First-principles data

[DFT-PBEsol] Li4Ag2PbBi [#160], aluminum at the lithium position (AlLi) (next to 4 Ag and 4 Li), 1 out of 16 (remark: doubtful): ΔE_sub = 1.06 eV
[DFT-PBE] lacunar spinel GaTa4Se8 (remark: doubtful): DOS within ~0.4 eV of E_F = 0.406 states/eV per atom
[PBE+D3] LaCuSb2 [#129]: DOS within ~0.2 eV of E_F = 0.307 states/eV per atom
[DFT-PBE] Nb2WMoO8 [#47], arsenic at the oxygen position (AsO) (next to 1 Nb and 2 W), 12.5% As-doped: DOS within ~0.4 eV of E_F = 0.507 states/eV per atom
[rev-vdW-DF2] Ge2SSe [P21/m], sheet, 2 layers: ionization energy = 4.88 eV [experiment: Ge2SSe (alloy, Pnma): ionisation energy 5.6 eV (XPS)]
[WC] L12 Pd3Pt [Pm-3m]: θ_D from elastic constants = 276.3 K
[DFT (LDA)] Co2PBr(11-20) [#187], thickness t = 4.8 Å (remark: doubtful: it includes the strain energy of another functional's geometry): surface energy = 1.37 J m⁻²
[MACE-MPA-0 (machine-learned potential)] MgZn3O4 [#38]: volume = 12.9 Å^3/atom
[DFT-PBE] YScN2(110) [#123], thickness t = 14.2 Å: EA = 3.13 eV
[DFT-PBEsol] MoCo2B4(001) [#71], thickness t = 6.2 Å: E_vac − E_F = 5.18 eV
[optB86b-vdW] BiSbTe3 [C2/m], sheet, 2 layers: EA = 4.51 eV
[DFT-PBEsol] Ti3TaSi8 [Cm], Hf substituting for Ti (site 1 of 2), 1 in 6: a = 7.068 Å, b-axis length = 7.161 Å, lattice constant c = 7.012 Å, mean dopant-site bond length (CN = 10) = 2.720 Å, atomic volume change ΔΩ/Ω_0 = 1.612 %
[HSE03] BaTiO3 [#35], hydrogen at the oxygen position (HO) (6-fold site), +2.4% biaxial strain in the (110) plane, 1/18 doping (remark: doubtful: the moment doesn't fit the electron count, so bands are partly filled on this k-mesh): calculated maximum gap around the Fermi energy = 3.047 eV, calculated E_gap (HOMO-LUMO) = 0.000 eV, total magnetic moment per cell = 0.504 μ_B, largest local magnetic moment (spin contribution) = 0.181 μ_B [experiment: undoped BaTiO3 (P4mm): band gap 3.1 eV (single crystal)]
[DFT-PBE] PtGe, (010) film, approximately 7 Å thick, with Co on the outermost Pt sites: net magnetization = 0.08 μ_B/atom
[hybrid DFT (HSE06)] HgTe(110) [#216], thickness t = 7.1 Å: EA = 4.10 eV [experiment: HgTe (F-43m): electron affinity 5.5 eV]
[DFT-PBEsol] In2Ga3As5 [#5] (remark: doubtful: the gap is so narrow that the bands may be crossed or inverted): calculated energy gap = 0.04 eV [experiment: Ga0.6In0.4As (alloy, F-43m): band gap 0.9 eV (polycrystal, direct, n-type, extrapolated to 0 K, optical absorption)]
[DFT-PBEsol] TiPdSi2 [Pmc21], (010) surface, 9.5 Å film: DOS within ~0.2 eV of E_F = 0.559 states/eV per atom
[DFT-PBEsol] PtPdAuIn(110) [#25], thickness t = 4.8 Å (remark: doubtful: it includes the strain energy of another functional's geometry): surface energy = 1.20 J m⁻²
[DFT (r2SCAN)] Y2AlSi2 [Immm], Ga substituting for Si, 10% Ga: DOS within ~0.4 eV of E_F = 0.438 states/eV per atom
[r2SCAN+D3(BJ)] TiSnS2Te2 [P3m1], neutral Te vacancy (next to 3 Sn), 24-atom cell, from the pure elements: formation energy E_f = 0.58 eV
[DFT-PBEsol] C [#227]: Voigt–Reuss–Hill shear modulus = 526.6 GPa, E_Hill = 1137 GPa, C11 = 1069 GPa, C12 = 141.9 GPa, C44 = 573.5 GPa, VRH Poisson's ratio = 0.080 [experiment: shear modulus 536 GPa (diamond, treated as isotropic solid), Young's modulus 1000 GPa (diamond), C11 1079 GPa (single crystal, 300 K), C12 125 GPa (diamond, single crystal, 298 K, adiabatic), C44 566 GPa (diamond, single crystal, 298 K), Poisson's ratio 0.07 (diamond, indenter)]
[DFT-PBEsol] CdS, (11-20) film, about 8 Å thick, with Se for the outermost S: calculated smallest direct gap = 1.790 eV
[DFT (r2SCAN)] Sr2MgWO6 [I4/m], (100) surface, 5.6 Å film: EA = 1.93 eV
[DFT-PBEsol] RuNiGe2 [#123]: θ_D from elastic constants = 313.2 K